According to r²SCAN, Mn2Ni4Zn (P2/m) has a maximum atomic magnetic moment μ_max of 3.62 Bohr magnetons, a magnetization of 1.10 T, an absolute value of the spin polarization at EF of 31 % and a ferromagnetic stabilization energy relative to the lowest competing magnetic order of -23 meV per magnetic atom.
According to r2SCAN+U, K₃NiF₆ (P4/m, No. 83) (remark: the magnetic order is undecided) has a maximum atomic magnetic moment μ_max of 0.90 Bohr magnetons, a magnetization of 0.07 T and a ferromagnetic stabilization energy relative to the lowest competing magnetic order of 0.0 meV per magnetic atom.
At the r²SCAN level, Ac₂VTcO₆ (R3̄, No. 148) shows a maximum atomic magnetic moment μ_max of 1.79 Bohr magnetons, a magnetization of 0.00 T and a ferromagnetic stabilization energy relative to the lowest competing magnetic order of -268 meV per magnetic atom.
At the r²SCAN level, GdPtSi (Pnma, No. 62) shows a maximum atomic magnetic moment μ_max of 7.06 Bohr magnetons, a magnetization of 0.00 T, an absolute value of the spin polarization at EF of 0.0 % and a ferromagnetic stabilization energy relative to the lowest competing magnetic order of -7 meV per magnetic atom.
As measured, MnO (Fm-3m) has an ordered moment of 5 μB (for Mn, neutron diffraction). According to r2SCAN+U, MnO (Pbca, No. 61) has a maximum atomic magnetic moment μ_max of 3.99 Bohr magnetons, a magnetization of 0.00 T and a ferromagnetic stabilization energy relative to the lowest competing magnetic order of -128 meV per magnetic atom.
At the r²SCAN level, KCuFe₂Se₄ (P2/c, No. 13) shows a maximum atomic magnetic moment μ_max of 3.30 Bohr magnetons, a magnetization of 0.00 T and a ferromagnetic stabilization energy relative to the lowest competing magnetic order of -377.2 meV per magnetic atom.
At the r2SCAN+U level, Sr₃CaMnO₅ (C2/m, No. 12) shows a maximum atomic magnetic moment μ_max of 4.32 Bohr magnetons and a ferromagnetic stabilization energy relative to the lowest competing magnetic order of -4.7 meV per magnetic atom.
According to r²SCAN, Cs₄Fe₄O₇F₂ (P321, No. 150) has a maximum atomic magnetic moment μ_max of 3.50 Bohr magnetons, a magnetization of 0.00 T and a ferromagnetic stabilization energy relative to the lowest competing magnetic order of -458 meV per magnetic atom.
At the r²SCAN level, LiV₂O₄ (C2/m, No. 12) shows a maximum atomic magnetic moment μ_max of 1.22 Bohr magnetons, a magnetization of 0.00 T, an absolute value of the spin polarization at EF of 0.0 % and a ferromagnetic stabilization energy relative to the lowest competing magnetic order of -22 meV per magnetic atom.
According to r2SCAN+U, BaFeSi2O6 (P4/m) has a maximum atomic magnetic moment μ_max of 3.45 Bohr magnetons, a magnetization of 0.00 T and a ferromagnetic stabilization energy relative to the lowest competing magnetic order of -37 meV per magnetic atom.
According to GGA-PBE, CeGaSb₂ (C222₁, No. 20) has a maximum atomic magnetic moment μ_max of 0.72 Bohr magnetons, a magnetization of 0.08 T, an absolute value of the spin polarization at EF of 87 % and a ferromagnetic stabilization energy relative to the lowest competing magnetic order of 0.0 meV per magnetic atom.
According to r²SCAN, CuHAsO₄ (Pc, No. 7) has a maximum atomic magnetic moment μ_max of 0.70 Bohr magnetons, a magnetization of 0.00 T and a ferromagnetic stabilization energy relative to the lowest competing magnetic order of -4 meV per magnetic atom.
At the r²SCAN level, MnSbO₄ (I4₁md, No. 109) shows a maximum atomic magnetic moment μ_max of 3.42 Bohr magnetons and a ferromagnetic stabilization energy relative to the lowest competing magnetic order of 30.4 meV per magnetic atom.
At the GGA-PBE level, V2FeB6 (P6/mmm) shows a maximum atomic magnetic moment μ_max of 1.05 Bohr magnetons, a magnetization of 0.00 T, an absolute value of the spin polarization at EF of 0.0 % and a ferromagnetic stabilization energy relative to the lowest competing magnetic order of -3 meV per magnetic atom.
According to r²SCAN, LiCo₂BS₄ (I4̄, No. 82) has a maximum atomic magnetic moment μ_max of 2.22 Bohr magnetons, a magnetization of 0.00 T and a ferromagnetic stabilization energy relative to the lowest competing magnetic order of -153 meV per magnetic atom.
At the r²SCAN level, OsIrZn₂ (P6₃/mmc, No. 194) shows a maximum atomic magnetic moment μ_max of 0.68 Bohr magnetons, a magnetization of 0.00 T, an absolute value of the spin polarization at EF of 0.0 % and a ferromagnetic stabilization energy relative to the lowest competing magnetic order of -12 meV per magnetic atom.
Experiment gives Co2TiSn (Fm-3m) an ordered moment of 1.03 μB (for Co, Moment per Co) and a saturation moment per atom of 0.49 μB (full Heusler). According to GGA-PBE, Heusler Co₂TiSn has a maximum atomic magnetic moment μ_max of 1.07 Bohr magnetons, a magnetization of 0.41 T, an absolute value of the spin polarization at EF of 100 % and a ferromagnetic stabilization energy relative to the lowest competing magnetic order of 71 meV per magnetic atom.
According to GGA-PBE, YFe2Ni2 (I4/mmm) has a maximum atomic magnetic moment μ_max of 2.61 Bohr magnetons, a magnetization of 0.93 T, an absolute value of the spin polarization at EF of 69 % and a ferromagnetic stabilization energy relative to the lowest competing magnetic order of 35 meV per magnetic atom.
According to r²SCAN, CoZnH₃ (Pm3̄m, No. 221) has a maximum atomic magnetic moment μ_max of 0.91 Bohr magnetons, a magnetization of 0.00 T and a ferromagnetic stabilization energy relative to the lowest competing magnetic order of -50 meV per magnetic atom.
According to GGA-PBE, EuGe (P4/mmm, No. 123) has a maximum atomic magnetic moment μ_max of 6.76 Bohr magnetons, a magnetization of 0.00 T, an absolute value of the spin polarization at EF of 0.0 % and a ferromagnetic stabilization energy relative to the lowest competing magnetic order of -26 meV per magnetic atom.
At the r²SCAN level, K₂GdCuMo₂O₁₀ (P1̄, No. 2) (remark: the magnetic order is undecided) shows a maximum atomic magnetic moment μ_max of 6.87 Bohr magnetons, a magnetization of 0.00 T and a ferromagnetic stabilization energy relative to the lowest competing magnetic order of 0.0 meV per magnetic atom.
At the r2SCAN+rVV10 level, CuMnF4 (I4/mcm) shows a maximum atomic magnetic moment μ_max of 4.32 Bohr magnetons, a magnetization of 0.70 T and a ferromagnetic stabilization energy relative to the lowest competing magnetic order of -50 meV per magnetic atom.
According to r²SCAN, GdYb₃O₄F (R3m, No. 160) has a maximum atomic magnetic moment μ_max of 6.80 Bohr magnetons, a magnetization of 0.00 T and a ferromagnetic stabilization energy relative to the lowest competing magnetic order of -5 meV per magnetic atom.
According to r²SCAN, LaYCo4 (R3m) has a maximum atomic magnetic moment μ_max of 1.67 Bohr magnetons, a magnetization of 0.00 T, an absolute value of the spin polarization at EF of 0.0 % and a ferromagnetic stabilization energy relative to the lowest competing magnetic order of -12 meV per magnetic atom.